DFT results

## CuSe [C2/m]
OFR2 results
cell volume per atom: 17.4 Å3/atom
experiment: CuSe (P63/mmc): volume = 19.31 Å³/atom (diffraction)

## CoCu5Pd3 [Imm2], at 10 GPa
LDA results
theoretical band gap: 0.00 eV

## intermetallic Ti2Mn4Al3 [#164]
LDA results
net spin moment: 0.33 Bohr magnetons per atom

## intermetallic Ta3Mo5 [#44]
HSE12s results
theoretical band gap: 0.00 eV

## NiSe5SF2 [P1]
r2SCAN+rVV10 results
remark: doubtful: two programs disagree under rev-vdW-DF2
CBM effective mass: 1.18 m0

## C18H10Cl2O2S2 [#2], -0.75% strain applied along the [100] axis
HSE06+D3 results
maximum first-shell bond length around oxygen: 1.224 Å
average transverse strain: 0.306 %

## intermetallic MgSn2Bi2 [#166]
HSE06 results
theoretical band gap: 0.00 eV

## rubidium potassium zinc phosphide (Rb2K2ZnP2) [#166]
PBEsol results
compression modulus: 17 GPa